Calculated properties

Na2Mn2AsP (space group P4mm) | MACE-MPA-0 (machine-learned potential) (remark: not the ground state) | ΔH_f -0.4 eV per atom
geikielite (MgTiO3) (space group R-3) | PBEsol | mass density 3.912 g/cm^3 | mean nearest-neighbour (NN) spacing 1.901 Å | unit-cell parameter a 5.050 Å | c-axis lattice parameter 13.85 Å | mean distance between the titanium site and the 6 closest atoms 1.980 Å [measured: density = 3.896 g/cm³ (geikielite, ilmenite type, 299 K, X-ray diffraction), a = 5.054, c = 13.905 Å (geikielite, powder, 298 K, after cooling from 890 C, X-ray diffraction)]
Se (space group P3_121, trigonal), under 1.5 GPa pressure | PBE+D3 | atomic volume 24 Å³ per atom [measured: Se (P3121) at ambient pressure: volume = 26.10 Å³/atom (diffraction)]
B27 TiSi, ε_[100] = +1%, uniaxial | PBE | unit-cell parameter a 6.601 Å | unit-cell parameter b 3.633 Å | c-axis lattice parameter 4.999 Å | mass density 4.208 g/cm^3 | mean nearest-neighbour (NN) spacing 2.485 Å | shortest bond length from Si to its first coordination sphere 2.404 Å [measured: TiSi (Pnma): a = 6.55, b = 3.64, c = 4.99 Å (published cell of synthetic TiSi, on the paper's own axes); unstrained TiSi (Pnma): density = 4.21 g/cm³ (X-ray)]
SnSi3O8 (space group Fmm2), at 2 GPa | LDA (remark: doubtful) | hole eff. mass (directional harmonic avg.) 1.984 mₑ
Na2SiO3 (space group Cmc2_1, orthorhombic) | PBEsol | unit-cell parameter a 10.55 Å | unit-cell parameter b 6.097 Å | c-axis lattice parameter 4.819 Å | mass density 2.616 g/cm^3 | mean nearest-neighbour (NN) spacing 1.851 Å | shortest bond length from O to its first coordination sphere 1.612 Å [measured: a = 10.43, b = 6.02, c = 4.81 Å (diffraction, on the paper's own axes), density = 2.614 g/cm³]
GaSc3N4 (space group P-43m, cubic), lattice parameters set to GaY3N4 values | PET-OMAD-S (machine-learned potential) | Hill shear modulus 48.50 GPa | VRH-averaged elastic modulus E 117.1 GPa | C11 119.5 GPa | C12 40.12 GPa | C44 55.46 GPa
Ta2SiGe3 (space group Amm2, orthorhombic) | PET-OMat-S (machine-learned potential) (remark: without LO-TO splitting) | highest phonon wavenumber at q = 0 (without LO–TO splitting) 277 cm⁻¹